C28H26Si2 (P-1): theory against experiment

Volume. Calculations give 10.65 Å³/atom with HSE06+D3, 10.42 Å³/atom with r2SCAN+D3(BJ), 10.32 Å³/atom with r2SCAN+rVV10 and 10.77 Å³/atom with SevenNet-0+D3(BJ) (machine-learned potential). Experiment gives 11.02 Å³/atom (296 K, diffraction).